Formula & Space group & Case & Method & Remark & Result & experiment \\
\hline
WOs2Ni & P4/mmm & - & MACE-MPA-0 (machine-learned potential) & - & energy of formation 0.01 eV/atom & - \\
monoclinic MoCrSb$_{4}$ & Cm & +1.2% biaxial strain in the (001) plane & HSE & - & density of states within about 0.4 eV of the Fermi level 0.304 states/eV per atom; largest spin moment on one atom 3.532 μB & - \\
LiHf2Cl6 & P-31m & - & DFT-LDA & - & computed band gap 0.00 eV & - \\
Y5BSe4 & I4/m & - & TASK & - & density of states within about 0.2 eV of the Fermi level 0.296 states/eV per atom & - \\
cubic TiMo$_{2}$ & Fd$\bar{3}$m & on the lattice of ZrMo2 & r²SCAN & - & density of states within about 0.2 eV of the Fermi level 0.555 states/eV per atom & - \\
rhombohedral W$_{2}$Co$_{3}$Cu & R$\bar{3}$m & - & r²SCAN & - & density of states within about 0.2 eV of the Fermi level 0.861 states/eV per atom; spin polarisation near the Fermi level -31.66 %; shear modulus (Hill average) 104.6 GPa; Young's modulus (Hill average) 275.8 GPa; elastic constant C11 431.9 GPa; elastic constant C12 190.0 GPa & - \\
rhombohedral ordered Zr$_{0.5}$Ti$_{0.5}$NiSi & R3m & - & HSE & - & density 5.756 g/cm³; mean distance to the nearest neighbour 2.385 Å; lattice constant a 3.987 Å; lattice constant c 19.65 Å; mean distance from the Ni site to its 8 nearest neighbours 2.447 Å & - \\
tetragonal Gd$_{4}$Fe$_{3}$ReSi$_{4}$ & I$\bar{4}$2m & - & PBEsol+SOC & - & density of states within about 0.4 eV of the Fermi level 0.978 states/eV per atom; largest spin moment on one atom 6.822 μB; largest orbital moment on one atom, in size 0.030 μB & - \\
orthorhombic Mo$_{2}$NbSnS$_{8}$ & Amm2 & -0.8% uniaxial strain along [001] & rVV10 & - & density of states within about 0.4 eV of the Fermi level 0.458 states/eV per atom; energy relative to the unstrained cell 0.358 meV/atom; uniaxial stress, positive in tension -0.734 GPa & - \\
tetragonal Li$_{3}$NbO$_{4}$ & I4/mmm & - & HSE & - & volume 8.9 Å³/atom & Li3NbO4 (C2/m): volume 9.39 Å³/atom (20 K, diffraction) \\
orthorhombic Co$_{2}$PtMn & Pmmm & - & HSE & not the ground state & net moment 2.09 μB/atom & - \\
Ba6Zn2HgIn3 & Immm & - & r²SCAN & - & energy of formation -0.42 eV/atom & - \\
Zn2GaAl & C2/m & +1.2% biaxial strain in the (001) plane & r²SCAN & - & longest distance from Al to its first shell of neighbours 2.848 Å; strain normal to the (001) plane -1.739 % & - \\
trigonal Mo$_{3}$Co$_{2}$NiSi$_{3}$ & P3m1 & - & WC & - & density of states within about 0.2 eV of the Fermi level 0.606 states/eV per atom & - \\
cubic Co$_{7}$Al & Fm$\bar{3}$m & +1.6% biaxial strain in the (001) plane & SCAN & - & computed band gap 0.00 eV & - \\
orthorhombic CrMnAs$_{2}$ & Pmn2$_{1}$ & +1% biaxial strain in the (100) plane, other dimensions held & r²SCAN & - & net moment 1.13 μB/atom & - \\